Simulation summary

When the BaCu2Ga(11-20) surface [R-3m] (8.7 Å thick film) is calculated with DFT (PBE), the mean NN distance is 2.672 angstrom, the vertical distance between the film's topmost and bottommost nuclei is 7.155 angstrom and the shortest interatomic distance is 2.463 angstrom.
When B2 RhAl [Pm-3m] is calculated with DFT (PBE), the average DOS within approximately ±0.4 eV of the Fermi level is 0.303 states/eV per atom.
We ran r²SCAN+rVV10 on Ta_W in WNb2 [P-3m1] (+1% biaxial strain in the (0001) plane (cubic {111}), 1 in 9 substituted) and found that its average DOS within approximately ±0.4 eV of the Fermi level is 0.898 states/eV per atom.
We ran PBE+D3(BJ) on Al2InGa9Se3S9 [P31m] and found that its directionally averaged hole effective mass (harmonic mean) is 0.404 m0 and its energy of mixing ΔE_mix (reference states: InGa3SeS3 and AlGa3SeS3, both in space group P3m1) is -8.021 meV/atom.
We ran HSE06@PBE on Sn3S2Se4 [C2/m] and found that its calculated VBM–CBM gap is 1.2 eV.
We ran DFT (PBE) on the NiZnSn8(100) surface [C222] (9.7 Å thick film) and found that its mean NN distance is 2.672 angstrom, its vertical distance between the film's topmost and bottommost nuclei is 8.892 angstrom and its shortest interatomic distance is 2.584 angstrom.
When the (010) surface of Na2MnCl4 [Pbam] (17.6 Å film) is calculated with BLYP (remark: doubtful: it includes the strain energy of another functional's geometry), the E_surf is 0.2 J m-2.
When the rocksalt LaSe(110) surface (8.5 Å thick film) is calculated with DFT (r2SCAN), the average DOS within approximately ±0.2 eV of the Fermi level is 0.600 states/eV per atom.
When a (001)-cut slab of NiSi (approx. thickness 11 Å, Ti instead of the outermost Ni) is calculated with DFT (PBEsol), the average DOS within approximately ±0.2 eV of the Fermi level is 0.569 states/eV per atom.
We ran DFT (PBE) on the (111) surface of FeSi2 [Fm-3m] (9.3 Å film) and found that its electron work function is 4.9 eV. Measurements on FeSi2 (Cmce) find a work function of 4.7 eV (film, ultraviolet photoelectron spectroscopy).
We ran DFT (r2SCAN) on the β-Ga2O3(100) surface (18.2 Å thick film) (remark: doubtful: it includes the strain energy of another functional's geometry) and found that its E_surf is 0.8 J m-2.
We ran DFT (r2SCAN) on the Hf3Sb2S3(10-10) surface [P-62m] (6.2 Å thick film) (remark: doubtful: it includes the strain energy of another functional's geometry) and found that its E_surf is 1.4 J m-2.
When the Hg(11-20) surface [P6_3/mmc] (16.2 Å thick film) is calculated with r²SCAN+D3(BJ)-ATM, the calculated VBM–CBM gap is 0.0 eV. Measurements on bulk Hg (solid, R-3m) find a band gap of 0 eV (a metal, no gap).
When the (010) surface of alpha-HGaO2 [Pnma] (4.5 Å film) is calculated with DFT (PBEsol), the E_surf is 1.2 J m-2.
When the GeSiN2O(010) surface [Cc] (5.7 Å thick film) is calculated with DFT (PBE), the ionization energy is 6.4 eV.
We ran DFT-LDA on the PdAg3(100) surface [I4/mmm] (8.2 Å thick film) and found that its electron work function is 4.9 eV.
We ran MACE-MPA-0 (machine-learned potential) on Li_i× in BaGa4Se7 [Pc] (24-atom supercell, elemental reference states) and found that its ΔE_f is -1.5 eV.
We ran PBE0 on ordered Hf6AsS9.5Se1.5 [P1] (dopants close together) and found that its calculated maximum gap around the Fermi energy is 1.381 eV and its calculated gap between the highest occupied and lowest unoccupied levels is 1.381 eV.
When the hexagonal close-packed Ti(0001) surface (11.5 Å thick film) is calculated with DFT (PBEsol), the electron work function is 4.6 eV. When the (0001) surface of Ti (P63/mmc) is measured, the work function is 4.45 eV (hcp, (0001) face).
When YScFe4 [F-43m] is calculated with DFT (r2SCAN), the average DOS within approximately ±0.4 eV of the Fermi level is 0.688 states/eV per atom, the spin polarization near the Fermi level is -32.05 % and the largest local spin magnetic moment μ_spin is 2.251 Bohr magnetons.
When the (110) surface of LiInO2 [I41/amd] (4.6 Å film) is calculated with DFT (r2SCAN), the E_surf is 1.8 J m-2.
We ran DFT (PBE) on the PdNiGeSi(001) surface [P2_1/m] (18.0 Å thick film) and found that its calculated VBM–CBM gap is 0.0 eV.
When a 2D sheet of InS [C2/m] (3 layers thick) is calculated with PBE+D3(BJ), the electron affinity is 4.0 eV.
When Ti2Nb2Co3Ru [Fmmm] is calculated with DFT (PBEsol), the ρ_calc is 8.396 g/cm³, the mean NN distance is 2.615 angstrom, the lattice parameter along the a axis is 6.051 angstrom, the unit-cell parameter b is 8.535 angstrom, the lattice parameter c is 8.570 angstrom and the mean separation ⟨d⟩ between ruthenium and its 8 closest neighbors is 2.619 angstrom.
We ran DFT-LDA on the (110) surface of zinc-blende GaSb [F-43m] (17.1 Å film) and found that its ionization energy is 4.6 eV. In the lab, it shows an ionisation energy of 4.91 eV ((110) face).
We ran DFT (r2SCAN) on the C49 ZrSi2(001) surface (3.7 Å thick film) and found that its average DOS within approximately ±0.2 eV of the Fermi level is 0.484 states/eV per atom.
We ran rev-vdW-DF2 on Co_Ti in α-TiCl3 (doped with 25% cobalt) and found that its average DOS within approximately ±0.4 eV of the Fermi level is 0.641 states/eV per atom, its spin polarization near the Fermi level is 8.53 %, its total magnetization of the cell is 4.528 Bohr magnetons and its largest local spin magnetic moment μ_spin is 2.335 Bohr magnetons.
When the AuCuSn2(11-20) surface [P-6m2] (4.3 Å thick film) is calculated with DFT (PBEsol) (remark: doubtful), the average DOS within approximately ±0.2 eV of the Fermi level is 0.373 states/eV per atom.
When a (001) film of SnBi (about 10 Å thick, with Zn for the outermost Sn) is calculated with DFT-LDA, the electron work function is 4.4 eV.
When MgAl7 [R-3m] is calculated with DFT-LDA, the average DOS within approximately ±0.4 eV of the Fermi level is 0.369 states/eV per atom.
We ran DFT (PBEsol) on the NbPSe(100) surface [Immm] (8.6 Å thick film) and found that its electron work function is 4.9 eV.
We ran revPBE on CaMg2Ni3H9 [P-3m1] and found that its E_f is -0.2 eV/atom.